tetragonal BaCaF4 (I41/amd) / PBEsol / atomic volume: 16.2 Å³/atom
YAuAgMg (F-43m) / r2SCAN-L / atomic volume: 20.9 Å³/atom
triclinic SnZrI4Cl2 (P-1) / HSE06 / atomic volume: 38.8 Å³/atom
Sr2PtAl (R3m), +2% uniaxial strain along [11-20] / PBEsol / atomic volume: 32.9 Å³/atom
tetragonal PbGe9 (I-4m2) / HISS / atomic volume: 23.9 Å³/atom
Cu2In (R3m) / r2SCAN+D3(BJ)-ATM / atomic volume: 15.3 Å³/atom
BaAg2SiSe2Te2 (C2) / r2SCAN / atomic volume: 29.4 Å³/atom
rhombohedral GaAlB2N4 (R3m), at a pressure of 9 GPa / r2SCAN-L / atomic volume: 8.1 Å³/atom
orthorhombic Ru3Zn2Si (Cmmm) / HSE06 / atomic volume: 13.0 Å³/atom
rhombohedral NaLi2Ag3C6 (R32) / LDA / atomic volume: 16.4 Å³/atom
rhombohedral In2Al2P3As (R3m), uniaxial strain ∥ [0001]: -1% / r2SCAN / atomic volume: 23.5 Å³/atom
tetragonal TaAu3 (I4/mmm) / PBEsol / atomic volume: 16.9 Å³/atom
monoclinic ZrSn2S2Se4 (C2/m), at a pressure of 2 GPa / rev-vdW-DF2 / atomic volume: 24.2 Å³/atom
monoclinic La8SeO3 (Cm) / r2SCAN / atomic volume: 28.1 Å³/atom
monoclinic InGa3Al2As6 (Cm) / PBEsol / atomic volume: 23.6 Å³/atom
cubic AgInC4N4 (P-43m), at a pressure of 3 GPa / r2SCAN / atomic volume: 24.2 Å³/atom
orthorhombic La4Cu2LiZnSi4 (Imm2) / r2SCAN / atomic volume: 22.2 Å³/atom
tetragonal SrCd2PtPb (I4mm) / HSE06 / atomic volume: 26.1 Å³/atom
Ag3VS2Se2 (Cmm2) / r2SCAN / atomic volume: 27.9 Å³/atom
rhombohedral SiGe3 (R3m) / optB86b-vdW / atomic volume: 22.9 Å³/atom
BaScAgTe3 (Cmcm) / PET-MAD-S 1.6 (machine-learned potential) / atomic volume: 30.8 Å³/atom
cubic MgLaCuGa (F-43m) / r2SCAN / atomic volume: 21.4 Å³/atom
zinc-blende SiC / AFQMC / atomic volume: 10.4 Å³/atom; vs observed: volume = 10.35 Å³/atom (diffraction)
tetragonal NbGeP (P4/nmm) / r2SCAN / atomic volume: 16.0 Å³/atom
monoclinic Cu2CdSiSe2Te2 (C2) / LDA / atomic volume: 24.2 Å³/atom
TiSnPtSe6 (P3m1), +1.2% biaxial strain in the (0001) plane / HSE06+D3(BJ) / atomic volume: 21.9 Å³/atom
LiCoNiGe (F-43m) / PBEsol / atomic volume: 10.7 Å³/atom
cubic CoAl2 (Fm-3m) / EAM (force field) / atomic volume: 14.9 Å³/atom
InGaAl3N5 (R3m), -1.5% biaxial strain in the (0001) plane / r2SCAN / atomic volume: 11.3 Å³/atom
rhombohedral BaSrI3Cl (R3m) / r2SCAN / atomic volume: 42.5 Å³/atom
monoclinic Ba2Cu3AgO4 (C2/m), at a pressure of 1.5 GPa / PET-OMat-S (machine-learned potential) / atomic volume: 17.2 Å³/atom
NbRh2Hg (I4/mmm), -1% biaxial strain in the (001) plane / HSE06 / atomic volume: 15.6 Å³/atom